Computed values

compound	symmetry	system	method	remark	highest zone-center phonon frequency [cm⁻¹]	observed
Ga4PAsSb2	Pmm2, no. 25	under uniaxial strain of +0.75% in the [010] direction	vdW-DF3-opt2	without LO-TO splitting	312	-
strontium peroxide	Cmcm, no. 63	under uniaxial strain of +0.75% in the [001] direction	GGA-PBEsol	without LO-TO splitting	900	unstrained SrO2 (I4/mmm): highest zone-centre phonon = 865 cm⁻¹ (powder, Raman)